MnFe3Co3Pt intermetallic (Pmm2, no. 25) (+2.4% biaxial strain in the (010) plane) was studied in BEEF-vdW, where its volume equals 12.8 Å³/atom.

Within rev-vdW-DF2, barium strontium hafnium sulfide (BaSrHfS4) (I4mm, no. 107) is found to have a volume of 26.7 Å³/atom.

Hg2Zn5Se7 (I-4m2) was studied in HSE06, where its volume equals 24.8 Å³/atom.

niobium cobalt gallium antimonide (Nb2Co2GaSb) (I-42d, no. 122) was studied in r2SCAN, where its volume equals 16.3 Å³/atom.

calcium zirconium oxide (R-3c, no. 167) was studied in PBEsol, where its volume equals 13.0 Å³/atom. When CaZrO3 (Pm-3m) is measured, the volume is 12.99 Å³/atom (diffraction).

Within r2SCAN, manganese oxide (Mn6O) (P-31m, no. 162) is found to have a volume of 9.9 Å³/atom.

Within r2SCAN, InAl2NP2 (P3m1, no. 156) is found to have a volume of 18.5 Å³/atom.

Ti4InSnC2 (P-6m2) was studied in r2SCAN+SOC, where its volume equals 14.9 Å³/atom.